Computed values

With r2SCAN+U, we obtain for Sr3Fe3SbSi2O14 (P321) (remark: the magnetic order is undecided) a largest atomic moment of 3.83 μB, a magnetisation of 0.19 T and a lead of parallel spins over the best other order of -16 meV per magnetic atom. In experiments on it, the ordered moment is 4.31 μB (for Fe, 1.8 K, neutron powder diffraction).

Calculations on FeNi<sub>2</sub>O<sub>4</sub> (Fd-3m, cubic) with DFT-r2SCAN yield a largest atomic moment of 3.55 μB, a magnetisation of 0.34 T and a size of the spin polarisation at Fermi level of 100 %.

Calculations on Cr<sub>4</sub>InSe<sub>8</sub> (F-43m, cubic) with DFT-r2SCAN yield a largest atomic moment of 2.88 μB, a magnetisation of 0.43 T, a size of the spin polarisation at Fermi level of 100 % and a lead of parallel spins over the best other order of 19 meV per magnetic atom.

With DFT-r2SCAN, we obtain for Al<sub>11</sub>Mn<sub>4</sub> (P-1, triclinic) a largest atomic moment of 2.62 μB, a magnetisation of 0.12 T and a size of the spin polarisation at Fermi level of 9 %.

Calculations on A15 AuV<sub>3</sub> with DFT-r2SCAN yield a largest atomic moment of 1.16 μB, a magnetisation of 0.00 T, a size of the spin polarisation at Fermi level of 0.00 % and a lead of parallel spins over the best other order of -42 meV per magnetic atom.

With r2SCAN+rVV10, we obtain for In<sub>2</sub>La<sub>5</sub> (Ibam, orthorhombic) (remark: the magnetic order is undecided) a largest atomic moment of 0.13 μB, a magnetisation of 0.01 T, a size of the spin polarisation at Fermi level of 4 % and a lead of parallel spins over the best other order of 2 meV per magnetic atom.

Calculations on ZrYSb (I4/mmm, tetragonal) with DFT-r2SCAN (remark: the magnetic order is undecided) yield a largest atomic moment of 0.08 μB, a magnetisation of 0.05 T, a size of the spin polarisation at Fermi level of 23 % and a lead of parallel spins over the best other order of 0.0 meV per magnetic atom.

With DFT-r2SCAN, we obtain for Cu<sub>2</sub>Ag<sub>2</sub>O<sub>3</sub> (I4<sub>1</sub>/amd, tetragonal) a largest atomic moment of 0.58 μB, a magnetisation of 0.00 T and a lead of parallel spins over the best other order of -43 meV per magnetic atom.

With r2SCAN+rVV10, we obtain for CeTe<sub>2</sub>I<sub>2</sub> (C2/m, monoclinic) (remark: the magnetic order is undecided) a largest atomic moment of 0.68 μB and a magnetisation of 0.00 T.

With r2SCAN+U, we obtain for Li<sub>2</sub>CoC<sub>2</sub>O<sub>6</sub> (P2<sub>1</sub>/c, monoclinic) a largest atomic moment of 2.62 μB, a magnetisation of 0.00 T and a lead of parallel spins over the best other order of -1 meV per magnetic atom.

Calculations on cubic double perovskite barium magnesium rhenium oxide with DFT-r2SCAN yield a largest atomic moment of 0.47 μB, a magnetisation of 0.09 T, a size of the spin polarisation at Fermi level of 100 % and a lead of parallel spins over the best other order of 16.4 meV per magnetic atom. Measurements on Ba2MgReO6 (Fm-3m) find a saturation moment per atom of 0.0307 μB (2 K, magnetometry at 7 T along the easy [110] axis).

Calculations on Ga<sub>3</sub>CdTh<sub>4</sub> (Imm2, orthorhombic) with DFT-r2SCAN yield a largest atomic moment of 0.20 μB, a magnetisation of 0.07 T, a size of the spin polarisation at Fermi level of 16 % and a lead of parallel spins over the best other order of 47 meV per magnetic atom.

With DFT-r2SCAN, we obtain for Al<sub>3</sub>Sc<sub>9</sub>N<sub>2</sub> (P-3m1, trigonal) (remark: the magnetic order is undecided) a largest atomic moment of 0.11 μB, a magnetisation of 0.08 T, a size of the spin polarisation at Fermi level of 37 % and a lead of parallel spins over the best other order of 4 meV per magnetic atom.

Calculations on Mn<sub>23</sub>Lu<sub>6</sub> (Fm-3m, cubic) with DFT-r2SCAN yield a largest atomic moment of 3.75 μB, a magnetisation of 0.82 T and a size of the spin polarisation at Fermi level of 64 %. In experiments on it, the saturation moment per atom is 0.317 μB.

Calculations on Sr2AlO4 (I4/mmm) with DFT-r2SCAN yield a largest atomic moment of 0.23 μB, a magnetisation of 0.13 T, a size of the spin polarisation at Fermi level of 99 % and a lead of parallel spins over the best other order of 10 meV per magnetic atom.

With DFT-r2SCAN, we obtain for Mn2CoAl (F-43m) a largest atomic moment of 3.38 μB, a magnetisation of 0.46 T, a size of the spin polarisation at Fermi level of 70 % and a lead of parallel spins over the best other order of -111 meV per magnetic atom. When it is measured, the net moment is 0.482 μB/atom (on a polycrystal).

With DFT-r2SCAN, we obtain for Sc3MoN4 (P2/c) a largest atomic moment of 0.93 μB and a magnetisation of 0.00 T.

With DFT-HSE06, we obtain for Na6PdF8 (Fm-3m) (remark: the magnetic order is undecided) a largest atomic moment of 1.43 μB, a magnetisation of 0.00 T and a lead of parallel spins over the best other order of -1 meV per magnetic atom.

Calculations on Ir<sub>2</sub>V (I4<sub>1</sub>/amd, tetragonal) with DFT-r2SCAN yield a largest atomic moment of 0.55 μB, a magnetisation of 0.12 T, a size of the spin polarisation at Fermi level of 44 % and a lead of parallel spins over the best other order of 10 meV per magnetic atom.

Calculations on Al<sub>6</sub>Sr<sub>5</sub> (C2/m, monoclinic) with DFT-r2SCAN (remark: the magnetic order is undecided) yield a largest atomic moment of 0.08 μB, a magnetisation of 0.02 T and a size of the spin polarisation at Fermi level of 2 %.

Calculations on Bi3CuPr5 (P6_3/mcm, #193) with r2SCAN+rVV10 (remark: 4f moments left out) yield a largest atomic moment of 0.18 μB, a magnetisation of 0.04 T, a size of the spin polarisation at Fermi level of 10 % and a lead of parallel spins over the best other order of 10 meV per magnetic atom.

Calculations on Ru<sub>7</sub>Co (P-6m2, hexagonal) with DFT-r2SCAN yield a largest atomic moment of 1.44 μB, a magnetisation of 0.00 T, a size of the spin polarisation at Fermi level of 0.00 % and a lead of parallel spins over the best other order of -39 meV per magnetic atom.

Calculations on hexagonal FeInO3 (P63/mmc) with r2SCAN+U yield a largest atomic moment of 3.84 μB, a magnetisation of 0.00 T and a lead of parallel spins over the best other order of -190 meV per magnetic atom.

With DFT-r2SCAN, we obtain for GaPtTi<sub>2</sub> (P4/mmm, tetragonal) a largest atomic moment of 0.67 μB, a magnetisation of 0.00 T, a size of the spin polarisation at Fermi level of 0.00 % and a lead of parallel spins over the best other order of -5 meV per magnetic atom.